Calculations on RhVOF4 (space group P-1) with r²SCAN+U yield an average volume per atom of 11.7 Å3/atom.
With r2SCAN, we obtain for Ba3Ca2O5 (space group R-3m) an average volume per atom of 18.1 Å3/atom.
Calculations on Sn2SiO4 (space group P2) with r²SCAN+rVV10 yield an average volume per atom of 15.2 Å3/atom.
Calculations on NiPd2 (space group Immm) with r2SCAN yield an average volume per atom of 13.8 Å3/atom.
Calculations on Hf3V8Mn (space group P-4m2) with r2SCAN yield an average volume per atom of 16.1 Å3/atom.
Calculations on AlTiN (space group P63/mmc) with r2SCAN yield an average volume per atom of 11.4 Å3/atom.
With PBEsol, we obtain for In2B (space group P-1) an average volume per atom of 21.1 Å3/atom.
With r2SCAN, we obtain for BaZrSnO5 (space group R-3m) an average volume per atom of 14.0 Å3/atom.
With r2SCAN, we obtain for BaHfWO6 (space group P312) an average volume per atom of 15.8 Å3/atom.
Calculations on PtO (space group Pnma) with r2SCAN yield an average volume per atom of 12.1 Å3/atom. When PtO (P42/mmc) is measured, the volume is 12.34 Å³/atom (diffraction).
With r²SCAN+U, we obtain for LiFeP2O7 (space group P-1) an average volume per atom of 11.2 Å3/atom. When LiFeP2O7 (P21) is measured, the volume is 11.60 Å³/atom (diffraction).
With r²SCAN+U, we obtain for Cr3O4 (space group I41/amd) an average volume per atom of 10.4 Å3/atom.
With r²SCAN+rVV10, we obtain for Ca5CAs2 (space group P21/c) an average volume per atom of 25.2 Å3/atom.
Calculations on VNiSi2 (space group Cmmm) with r2SCAN yield an average volume per atom of 12.1 Å3/atom.
With r²SCAN+rVV10, we obtain for TaNb2Se5 (space group P1) an average volume per atom of 20.5 Å3/atom.
Calculations on Sc3TiMnP5 (space group P63/mmc) with r²SCAN+rVV10 yield an average volume per atom of 17.1 Å3/atom.
With r2SCAN, we obtain for Sr4CaSi2 (space group Pnma) (no spin) an average volume per atom of 42.2 Å3/atom.
With r2SCAN, we obtain for SrCuGaP2 (space group P21/c) an average volume per atom of 19.2 Å3/atom.
With r2SCAN, we obtain for Sr3YFeN4 (space group P21/m) an average volume per atom of 18.7 Å3/atom.
Calculations on Ba2HfReN5 (space group P21/m) with r2SCAN yield an average volume per atom of 16.6 Å3/atom.
With r2SCAN, we obtain for Zr2TaBC2 (space group C2/m) an average volume per atom of 12.6 Å3/atom.
Calculations on Te2Se2O3 (space group P1) with r²SCAN+rVV10 yield an average volume per atom of 21.3 Å3/atom.
Calculations on RuSe2 (space group Pnnm) (no spin) with r²SCAN+rVV10 yield an average volume per atom of 18.2 Å3/atom. Experimentally, RuSe2 (Pa-3) has a volume of 17.42 Å³/atom (diffraction).
With r2SCAN, we obtain for Zn2HfO4 (space group Cc) an average volume per atom of 11.8 Å3/atom.